Calculated properties

crystal	space group	case	measured	functional	remark	volume per atom [Å^3/atom]
NaCl-type NaBr	-	-	volume 26.64 Å³/atom (diffraction)	DFT-PBE	-	27.3
Pb4Sn3Se7	R-3m	+2% biaxial strain in the (0001) plane	-	vdW-DF	-	32.0
chalcopyrite CdSnSb2	-	+1.5% biaxial strain in the (001) plane	-	DFT (r2SCAN)	-	35.4
Mg2TiGeO6	R3	+1% uniaxial strain along [0001]	-	DFT (LDA)	-	9.8
ordered CdSe0.5Te0.5	P-4m2	-	-	DFT-PBE	-	32.9
CaZn2Sb2	P-3m1	-	volume 25.50 Å³/atom (diffraction)	PET-MAD-S 1.6 (machine-learned potential)	-	25.4
ordered K1.5Li1.5Bi	P-6m2	-	-	r²SCAN+D3(BJ)	-	33.3
MgZnO2	P3m1	-2.25% biaxial strain in the (0001) plane	-	WC	-	11.6
Ge2Si	C2/m	at 8 GPa	-	GFN1-xTB (tight binding)	-	21.6
Zr2AsN2	I4/mmm	at 2 GPa	-	DFT-PBEsol	-	15.6
TiRh	P4/nmm	-	TiRh (P4/mmm): volume 14.60 Å³/atom (diffraction)	DFT (LDA)	-	14.3
Ba2TiSnO6	Fm-3m	-2.4% biaxial strain in the (001) plane	-	DFT-PBEsol	-	12.8
CaIn2C2	P2/m	-	-	DFT-PBEsol	-	17.6
SnSi5C6	P3m1	-1.5% uniaxial strain along [0001]	-	DFT-PBEsol	-	11.1
In2Ga3As5	Imm2	-	-	PET-OMAD-S (machine-learned potential)	-	24.8
HfCoPdSi2	I-4m2	-	-	MACE-MPA-0 (machine-learned potential)	-	14.5
ZrTiN2	P2/m	-	-	DFT-PBEsol	-	10.6
K2CaNI	P4/mmm	-	-	optB86b-vdW	doubtful	29.8
CuO	P42/mmc	-0.75% biaxial strain in the (001) plane	unstrained CuO (C2/c): volume 10.13 Å³/atom (diffraction)	DFT-PBE	-	11.2
Sr3Co2Se5Cl2	I4/mmm	-	-	rev-vdW-DF2	-	23.8
EuZnCl4	Pnna	-	-	PBE+U	-	26.9
RbAgCuBr4	P42/mmc	+1% biaxial strain in the (100) plane	-	DFT-PBEsol	-	34.7
Hf2TiS6	C2/m	-	-	PBE+D3(BJ)	-	20.4
SnGeSe2	Pmn21	+3.6% biaxial strain in the (010) plane	-	DFT (LDA)	-	24.9
CoFe2O4	Fd-3m	-	-	rigid-ion Morse (force field)	-	10.3
InS	I4/mcm	-	InS (Pnnm): volume 23.29 Å³/atom (diffraction)	PET-OMat-S (machine-learned potential)	-	26.3
LiAuCuAl	F-43m	-	-	DFT-PBEsol	-	13.6
SrZrO3	Pnma	-1.5% uniaxial strain along [010]	unstrained SrZrO3 (Pnma): volume 13.79 Å³/atom (diffraction)	DFT-PBEsol	-	13.6
Au7Ag3Sn2Bi3	P3m1	at 1.5 GPa	-	optB88-vdW	-	23.3
TaMoN2	C2/m	-2.4% uniaxial strain along [010]	-	DFT-PBE	-	10.4
BaSrZrNbO6	F-43m	+0.8% biaxial strain in the (110) plane	-	DFT-PBEsol	-	13.9
CsNbF6	R-3	-	volume 18.22 Å³/atom (diffraction)	MACE-MPA-0 (machine-learned potential)	doubtful	21.1